crystal  symmetry  case  method  remark  result  measured
V₃MgO₇  Pmmn  -  r2SCAN+U  the magnetic order is undecided  maximum atomic magnetic moment μ_max 0.71 μ_B; saturation magnetization 0.09 T; energy change from FM to the most stable non-FM ordering -1 meV per magnetic atom  -
ordered Cs₀.₅K₃.₅Br  R3̄m  -  r2SCAN  -  room-temperature resistivity 10.2 μΩ cm  -
CoZn2Sn  P42/mnm  -  HSE06  -  computed band gap E_g 0.00 eV  -
BiNiO4  I41md  -  r2SCAN+U  -  mean atomic volume 11.7 Å³ per atom  -
WIrSrKO₆  F4̄3m  -  r2SCAN+U  -  density 8.11 g/cm^3; energy above the convex hull of competing phases 72 meV atom⁻¹  -
Sc4GeS3  R-3m  -  r2SCAN  -  mean atomic volume 18.6 Å³ per atom  -
YTc2  C2/c  -  r2SCAN  -  mean atomic volume 18.5 Å³ per atom  YTc2 (P63/mmc): volume 18.43 Å³/atom (diffraction)
half-Heusler InLiSi  -  temperature: 300, mass of: Li, mass: 1.0  Boltzmann equation in r2SCAN+rVV10, with Li's mass set to 1  -  directionally averaged κ_L at room temperature from the r2SCAN phonon BTE with one element's mass altered 32.95 W/(m K); lattice thermal conductivity along the most conductive direction at room temperature (BTE, r2SCAN, atomic mass of one element changed) 32.95 W/(m K); lowest directional κ_L at room temperature (r2SCAN, phonon BTE, mass of one element altered) 32.95 W/(m K); κ_L,max/κ_L,min at room temperature (r²SCAN, BTE, mass of one element modified) 1.00; isotopically pure average lattice thermal conductivity at room temperature (r2SCAN, BTE, one element's mass changed) 33.83 W/(m K); mean phonon Γ/ω at room temperature (r2SCAN BTE, atomic mass of one species altered) 0.76 %  -
Hg2ReO5  P-1  (001) surface  r2SCAN  -  ionization potential 8.32 eV  -
Ga₂NiDy₂Sr₄O₁₁  C2/m  -  r2SCAN  -  formation energy per atom -2.83 eV atom⁻¹  -
Zr5BrCl3  P3m1  -  r2SCAN  -  formation energy per atom -1.25 eV atom⁻¹  -
VMg₄S₅  I4/m  temperature: 300, grain: 20  Boltzmann equation in r2SCAN+rVV10  without scattering by spins  isotropic average of the lattice thermal conductivity tensor at room temperature (Boltzmann transport, r2SCAN meta-GGA) 15.01 W/(m K); lowest directional κ_L at room temperature (r2SCAN, phonon BTE) 14.42 W/(m K); ratio of κ_L in the most conductive direction to that in the least conductive at room temperature (Boltzmann transport, r²SCAN) 1.12; average lattice thermal conductivity at room temperature for a grain size of 20 nm (r2SCAN+rVV10) 5.8 W/(m K)  -
Hf₄Cr₃Cs₂Si₃O₂₄  C2  -  r2SCAN  -  G 41 GPa; Young's modulus 107 GPa  -
Ru₃Zr₄Sc  P4/mmm  -  PBEsol  -  density 8.13 g/cm^3; energy above the convex hull of competing phases 69 meV atom⁻¹; total DOS at the Fermi energy 1.11 per eV per atom  -
Gd2Si2O7  P21/c  -  r2SCAN  -  formation energy per atom -3.43 eV atom⁻¹  -
Mo₃W₄Te₆S₈  P3̄  -  r2SCAN+rVV10  -  magnetic moment 0.00 μ_B/atom  -
Ni₃Co₆Fe  P4/mmm  start: PBEsol  G0W0@PBEsol  -  τ_e at 2 eV (G₀W₀, PBEsol starting point) 2.9 fs; electron IMFP at 2 eV from PBEsol-based G0W0 1.9 nm; hole lifetime at 2 eV (G0W0 on PBEsol) 2.0 fs; hole IMFP at 2 eV from PBEsol-based G0W0 0.4 nm; electron IMFP at 5 eV from PBEsol-based G0W0 1.4 nm; majority/minority spin ratio of the hot-electron mean free path at 2 eV from one-shot GW on top of PBEsol 12.2  -
TiGe₃O₈  Pmmm  temperature: 300  Boltzmann equation in r2SCAN  -  isotropic average of the lattice thermal conductivity tensor at room temperature (Boltzmann transport, r2SCAN meta-GGA) 26.17 W/(m K); κ_lat along the lowest-conductivity axis (T = 300 K, r²SCAN) 18.6 W/(m K); ratio of κ_L in the most conductive direction to that in the least conductive at room temperature (Boltzmann transport, r²SCAN) 2.07; mean ratio of phonon line width to phonon frequency at room temperature (DFT-BTE, r2SCAN) 1.40 %; proportion of κ_L due to wave-like phonon tunnelling at room temperature (Boltzmann equation, r2SCAN) 2.00 %  -
Th5Sb3  P4/mmm  (001) surface  r2SCAN  -  surface energy γ 0.70 J m-2  -
WSr₃O₆  I4₁/a  -  r2SCAN+U  -  mean atomic volume 14.3 Å³ per atom  -
MgNbO3  R3c  -  r2SCAN  -  density 4.95 g/cm^3; energy above the convex hull of competing phases 127 meV atom⁻¹; cohesive energy (E_coh) 6.12 eV atom⁻¹; total DOS at the Fermi energy 0.16 per eV per atom  -
NaSbO2  Cc  -  r2SCAN+rVV10  -  bulk elastic modulus 38 GPa  -
RhCoFe₂  P4/mmm  -  r2SCAN  -  G 91 GPa; Young's modulus 237 GPa  -
CuLi₃S₈  R3̄  -  r2SCAN  -  density 2.70 g/cm^3; energy above the convex hull of competing phases 132 meV atom⁻¹; cohesive energy (E_coh) 3.16 eV atom⁻¹; total DOS at the Fermi energy 0.57 per eV per atom  -
Sc₂PrBaTlSe₂S₄  Cc  (130) slab  r2SCAN  -  surface energy γ 0.53 J m-2  -
Si₂Te₃  P1  temperature: 300  Boltzmann equation in r2SCAN+rVV10  relaxed again to a b axis 6% shorter than its try's  isotropic average of the lattice thermal conductivity tensor at room temperature (Boltzmann transport, r2SCAN meta-GGA) 0.82 W/(m K); mean ratio of phonon line width to phonon frequency at room temperature (DFT-BTE, r2SCAN) 1.20 %; proportion of κ_L due to wave-like phonon tunnelling at room temperature (Boltzmann equation, r2SCAN) 8.13 %  -
K₆NaGeVO₈  P2₁  -  HSE06  -  computed E_g^dir 4.61 eV; density 2.63 g/cm^3; energy above the convex hull of competing phases 27 meV atom⁻¹  -
Se₄S₂O₆F₂  C2/m  -  HSE06+D3  -  magnetic moment 0.00 μ_B/atom  -
Zn2AuGaTe4  I-42m  (001) surface  r2SCAN  -  surface energy γ 0.38 J m-2  -
Ba6PtHf5O18  R-3m  (10-11) surface  r2SCAN  -  surface energy γ 1.22 J m-2  -
Na2Pt3Pb5  Cmc21  -  r2SCAN  -  G 15 GPa; Young's modulus 41 GPa  -
MnFe3Ge6  P-4c2  -  r2SCAN  -  computed band gap E_g 0.00 eV  -